We ran DFT-r2SCAN on Ru₁₅MgY₁₆O₄₈ [P1̄, No. 2] (remark: the magnetic order is undecided) and found that its total magnetic moment per atom is 0.20 μ_B/atom.
When Ce2PbC2 [C2/c] is calculated with DFT-r2SCAN, the total magnetic moment per atom is 0.00 μ_B/atom.
When V₃Ti₂C₄ [C2/m, No. 12] is calculated with DFT (LDA), the heat of formation is -0.74 eV atom⁻¹.
We ran DFT-r2SCAN on EuPm₂ [I4/mmm, No. 139] and found that its equilibrium crystal shape (ECS) elongation is 1, its equilibrium crystal shape (ECS) flatness is 1.13, its dominant facet family's share of the equilibrium crystal shape (ECS) area is 38 %, its average surface energy γ_avg of the Wulff particle is 0.77 J/m^2, its E_form (5 nm NP) is 0.236 eV atom⁻¹ and its degree of sphericity of the equilibrium crystal habit is 0.94.
We ran r²SCAN+rVV10 on ordered CdTe₀.₂Se₀.₈ [I4̄, No. 82] and found that its crystal density is 5.65 g/cm3, its ΔE vs. competing phases is 5 meV/atom and its cohesive energy (E_coh) is 2.66 eV atom⁻¹.
When Nb₁₂Ti₁₈B₃₆N [Amm2, No. 38] (NSP calculation) is calculated with DFT-r2SCAN, the crystal density is 5.73 g/cm3, the cohesive energy (E_coh) is 6.71 eV atom⁻¹ and the Fermi-level density of states is 0.25 per eV per atom.
When GaCu₂Ba₂ [R3̄m, No. 166] is calculated with DFT-r2SCAN (remark: the magnetic order is undecided), the maximum local moment m_max is 0.02 μB, the magnetisation μ_0M is 0.03 T and the Fermi-level spin polarization magnitude is 8 %.
We ran r²SCAN+rVV10 on a neutral vacancy on the lanthanum sublattice (V(La)) in Th3P4-type La₃Te₄ (La-rich) and found that its formation energy E_f is 1.74 eV.
When Sr2Pd10H [Cmm2] is calculated with DFT-r2SCAN, the crystal density is 9.08 g/cm3, the ΔE vs. competing phases is 2 meV/atom, the cohesive energy (E_coh) is 3.98 eV atom⁻¹ and the Fermi-level density of states is 0.89 per eV per atom.
We ran DFT-r2SCAN on AlRuCe [Pnma, No. 62] and found that its crystal density is 7.65 g/cm3, its ΔE vs. competing phases is 43 meV/atom, its cohesive energy (E_coh) is 5.23 eV atom⁻¹ and its Fermi-level density of states is 0.88 per eV per atom.
When orthorhombic calcium hafnate [Pnma, No. 62] is calculated with DFT-PBEsol, the total magnetic moment per atom is 0.00 μ_B/atom.
We ran r²SCAN+rVV10 on Sc₄BSe₃ [R3̄m, No. 166] and found that its incompressibility is 85 GPa.
When a neutral O vacancy in MnFeGaO4 [Imma] is calculated with DFT-r2SCAN, the change in net magnetic moment per vacancy is 2 μB.
When a Pt₄YCaSi₄(103) slab [P4mm, No. 99] is calculated with DFT-r2SCAN, the surface energy is 1.29 J/m^2.
We ran a hybrid's calculation of manganese's light (HSE06 ΔSCF on r²SCAN+U's structure, scaled to measurement) on CdKAsO₄ [R3̄, No. 148] and found that its E_em(Mn²⁺) is 1.99 eV.
We ran r²SCAN+U on Y7BiMn8Te8O48 [P-1] and found that its G-modulus is 69 GPa and its Young's modulus of elasticity is 179 GPa.